{"formula": "Be3O4Sr", "sg": "P-62c", "xc": "DFT-r2SCAN", "volume [Å^3/atom]": 10.2, "expt.": "volume 10.21 Å³/atom (diffraction)"}